First-principles data

| crystal | symmetry | system | method | result | lab value |
|---|---|---|---|---|---|
| strontium bismuth hydride (Sr2BiH2) | #139 | - | PBEsol | density of states within about 0.4 eV of the Fermi level 0.156 states/eV per atom | - |
| LaAuIn5 | P4/mmm | - | PBEsol | resistivity at 300 K 20.6 μΩ cm | - |
| hexagonal GaS | - | uniaxial strain ε = +2% along [11-20] | HSE06+D3 | calculated smallest direct gap 2.596 eV; energy relative to the unstrained cell 2.866 meV/atom; uniaxial stress, positive in tension 2.049 GPa | unstrained GaS (P63/mmc): smallest direct gap = 2.79 eV (powder, diffuse reflectance) |
| magnesium zinc telluride (MgZn3Te4) | #215 | biaxial ε∥ = -1.5%, (110) plane | PBEsol | calculated band gap 1.31 eV | unstrained MgZn3Te4 (alloy, F-43m): band gap = 2.4 eV (UV-vis-NIR transmittance) |
| yavapaiite-type SrGeP2O8 | #12 | - | MACE-MPA-0+D3(BJ) (machine-learned potential) | volume 12.4 Å³ per atom | SrGeP2O8 (C2/c): volume = 12.17 Å³/atom (293 K, diffraction) |
| GeSi13 | R3m | - | PET-OMat-S (machine-learned potential) | volume 20.6 Å³ per atom | - |
| Nb | #70 | - | r2SCAN | volume 18.4 Å³ per atom | Nb (Im-3m): volume = 17.98 Å³/atom (diffraction) |
| strontium tin lead bromide (Sr2SnPbBr8) | #12 | - | rVV10 | volume 35.6 Å³ per atom | - |
| indium aluminum nitride (InAl2N3) | #156 | - | PBEsol+D3(BJ)+SOC | calculated band gap 0.97 eV | - |
| Ca2Ni3Sn intermetallic | #166 | - | PBEsol | resistivity at 300 K 23.4 μΩ cm | - |
| SnGeSi6 | #25 | P = 3 GPa | GFN1-xTB (tight binding) | lowest optical phonon at the zone centre (negative if imaginary) 30.41 cm⁻¹ | - |
| Si4GePd3 | #146 | - | PBEsol | calculated band gap 0.00 eV | - |